Computed values

In2O3 [Pnnm] / DFT (r2SCAN) / computed energy band gap 1.21 eV [lab value: In2O3 (bixbyite, Ia-3): optical gap = 3.71 eV]
Cs4Cd2SnSi [Amm2] / SCAN (remark: doubtful: it includes the strain energy of another functional's geometry) / ΔEf -0.19 eV per atom
Gd3ScC [Pm-3m] / hybrid DFT (HSE06) / C44 20.64 GPa / maximum local spin moment 7.174 Bohr magnetons / ν_VRH 0.313 / isotropic aggregate VP 3.941 km s⁻¹ / transverse acoustic velocity vT in polycrystalline form 2.055 km s⁻¹ / Debye characteristic temperature from elastic data 230.2 K
IrSnSe [P21/c] / BLYP (remark: doubtful: it includes the strain energy of another functional's geometry) / ΔEf -0.18 eV per atom
Na3Sr3AsSb2 [P-62m], at p = 4.5 GPa / DFT (r2SCAN) (remark: without LO-TO splitting) / highest Γ-point phonon frequency 232 cm^-1
CrB-type YSi [Cmcm], -0.8% uniaxial strain along [100] / OFR2 / volume per atom 21.2 A^3/atom
GaVO4 [Cmcm] / DFT (r2SCAN) (remark: without LO-TO splitting) / highest Γ-point phonon frequency 963 cm^-1
Ga3AlPAs3 [Amm2], (001) biaxial strain, ε∥ = +1.5%, ε⊥ = 0 / hybrid DFT (HSE06) (remark: without LO-TO splitting) / highest Γ-point phonon frequency 369 cm^-1
rock-salt RbH [Fm-3m] / DFT-PBEsol / volume per atom 26.0 A^3/atom [lab value: volume = 27.50 Å³/atom (diffraction)]
TaP2 [P6/mmm] / PET-MAD-S 1.6 (machine-learned potential) (remark: doubtful: it relaxed to a cell whose proportions differ from the given one's by over 8%; without LO-TO splitting) / highest Γ-point phonon frequency 245 cm^-1
CsBaCO3F [P-6m2] / SCAN+rVV10 / ΔEf -2.66 eV per atom
InSbO3 [R3m], at p = 6 GPa / DFT (LDA) / volume per atom 14.4 A^3/atom
Cd4Bi6O13 [Amm2] / DFT-PBEsol (remark: doubtful) / directionally averaged hole effective mass (harmonic mean) 1.552 m₀
SrSn2 [I41/amd] / DFT (LDA) / ΔEf -0.50 eV per atom
NaBaTa2O6 [P4/mmm] / hybrid DFT (HSE06) / ΔEf -2.84 eV per atom
ZnHfN2 [R-3m] / DFT-PBEsol / conduction-band effective mass 0.57 m₀
Ag2CdSiTe4 [I-42m] / DFT (r2SCAN) / ΔEf -0.22 eV per atom
Ga2AlP2Sb [I-4m2] / mBJ / conduction-band effective mass 0.19 m₀
GaNbO4 [F-43m] / BEEF-vdW / bulk modulus K 85 GPa
BaSrCuZn [R3m] / DFT-PBEsol (remark: without LO-TO splitting) / highest Γ-point phonon frequency 164 cm^-1
MgPtH4 [Immm] / DFT (r2SCAN) / volume per atom 10.0 A^3/atom
chalcopyrite AgAlTe2 / PET-OMat-S (machine-learned potential) / orientation-averaged phonon thermal conductivity at 300 K 1.439 W/mK / κph(300 K) perpendicular to the c axis 1.482 W/mK / lattice thermal conductivity in the c direction at 300 K 1.353 W/mK / direction-averaged lattice contribution to the thermal conductivity at 300 K with every element isotopically pure 1.443 W/mK
Pt2AuCu3 [P4/mmm] / DFT (r2SCAN) (remark: without LO-TO splitting) / highest Γ-point phonon frequency 206 cm^-1
TaNbAg [P4/nmm] / PET-MAD-S 1.6 (machine-learned potential) / C44 49.73 GPa / ν_VRH 0.376 / isotropic aggregate VP 3.904 km s⁻¹ / transverse acoustic velocity vT in polycrystalline form 1.739 km s⁻¹ / Debye characteristic temperature from elastic data 224.0 K
Li3AlGa2O6 [C2/m] / DFT (r2SCAN) / computed energy band gap 5.41 eV
Cs2TeN2 [R-3m] / DFT-PBEsol / conduction-band effective mass 1.07 m₀
Mg2AgZn3 [R-3m] / hybrid DFT (HSE06) / volume per atom 17.2 A^3/atom
SnGe6Si [P3m1] / optB88-vdW / ΔEf 0.07 eV per atom
YRhCuSi2 [I-4m2], same cell size and shape as YAuCuSi2 / MS2 / N(E) within ~0.2 eV of EF 0.617 states/eV per atom
In2GaAlSb3As [P1], (001) biaxial strain, ε∥ = +2%, ε⊥ = 0 / PET-MAD-S 1.6 (machine-learned potential) (remark: without LO-TO splitting) / highest Γ-point phonon frequency 306 cm^-1
Ta3Ru4Cu [Pmmm] / DFT-PBEsol / bulk modulus K 264 GPa
BaSr2Al3Sn3H3 [R3] / MACE-MPA-0 (machine-learned potential) / volume per atom 22.9 A^3/atom